Computed values

GeHfPt (#216), lattice parameters set to TiPtGe values
functional: LDA
average distance from each atom to its closest neighbor: 2.542 Å
⟨d_NN⟩ (Hf site, 4-fold coordination): 2.542 Å

GaInN2 (#156)
functional: GFN1-xTB (tight binding)
remark: without LO-TO splitting
highest Γ-point phonon frequency: 466 1/cm

MoTe4W (#187), (0001) plane strained biaxially by +3%
functional: PBEsol
calculated bandgap energy: 0.48 eV

Cd4Se3Te (#166)
functional: PBE
DOS within ~0.2 eV of E_F: 0.216 states/eV per atom

CaF2-type Ga2Pt, (001) plane strained biaxially by +1.6%
functional: SevenNet-0 (machine-learned potential)
wavenumber of the lowest-lying optical phonon at the Brillouin zone centre (negative if imaginary): 132.7 1/cm

Al6CuPt2 (#139), (001) in-plane biaxial strain of +1.5%, no out-of-plane cell relaxation
functional: PBE
wavenumber of the lowest-lying optical phonon at the Brillouin zone centre (negative if imaginary): 82.11 1/cm

hexagonal yttrium orthoaluminate (#194)
functional: r²SCAN
mean atomic volume: 11.8 Å^3/atom
measured: volume 12.34 Å³/atom (diffraction)

Al2PSb (P-4m2)
functional: SevenNet-l3i5 (machine-learned potential)
ΔH_f: -0.34 eV/atom

ClCu4I3 (#8), [001], [010] shear strain component = +5.4%
functional: PBE
hole conductivity effective mass (directional harmonic mean): 0.562 m_e

Cd2O6SiSn (#146)
functional: AM05
conduction-band effective mass: 0.21 m_e

Ba2SrHfTi2O9 (Cmmm)
functional: vdW-DF
conduction-band effective mass: 0.76 m_e

Cr2F8InLi (#97), in the ferromagnetic phase
functional: revPBE
calculated bandgap energy: 0.62 eV

Ge3Si (#115), uniaxial [100] strain of +1.5%
functional: PBE
cell length c: 5.653 Å
density: 4.402 g/cm3
average distance from each atom to its closest neighbor: 2.457 Å
shortest Ge nearest-neighbour distance: 2.443 Å
maximum distance from Ge to its first-shell neighbors: 2.497 Å
mean strain normal to the load axis: -0.281 %

C2NbTa (#166), (0001) plane strained biaxially by +3.6%
functional: PBE
DOS within ~0.2 eV of E_F: 0.371 states/eV per atom
mean Fermi speed: 7.022 10⁵ m/s
energy difference ΔE with respect to the unstrained lattice: 50.51 meV/atom
mean biaxial stress (tension positive): 19.10 GPa

mullite-type Al2Bi2Ga2O9
functional: HSE06@PBE
calculated smallest direct gap: 3.934 eV

CdO5Zn4 (#119)
functional: SevenNet-0 (machine-learned potential)
wavenumber of the lowest-lying optical phonon at the Brillouin zone centre (negative if imaginary): 62.24 1/cm

HfO6Pb2Zr (#107)
functional: PBE
remark: doubtful: it includes the strain energy of another functional's geometry
ΔH_f: -2.55 eV/atom

Li (Im-3m)
functional: rev-vdW-DF2
bulk modulus K: 13 GPa
measured: bulk modulus 11.8 GPa (298 K, isothermal)

SrZrO3 (strontium zirconate) (#127)
functional: PBEsol
mean atomic volume: 13.8 Å^3/atom
measured: SrZrO3 (Pnma): volume 13.79 Å³/atom (diffraction)

CoMn2Ni (#123), [100], [001] shear strain component = +2.4%
functional: PBEsol
average distance from each atom to its closest neighbor: 2.438 Å
shortest Ni nearest-neighbour distance: 2.458 Å
maximum distance from Ni to its first-shell neighbors: 2.498 Å

NbRu4Ta2Ti (#65), under an applied pressure of 16 GPa
functional: SCAN
DOS within ~0.2 eV of E_F: 0.790 states/eV per atom

tistarite (titanium(III) oxide)
functional: PBEsol
mean atomic volume: 10.2 Å^3/atom
measured: volume 10.53 Å³/atom (diffraction)

Cr2Cu4GdGe6 (#35)
functional: PBE+U
mean atomic volume: 15.2 Å^3/atom

CNbSiTa (#160)
functional: PBE
ΔH_f: -0.42 eV/atom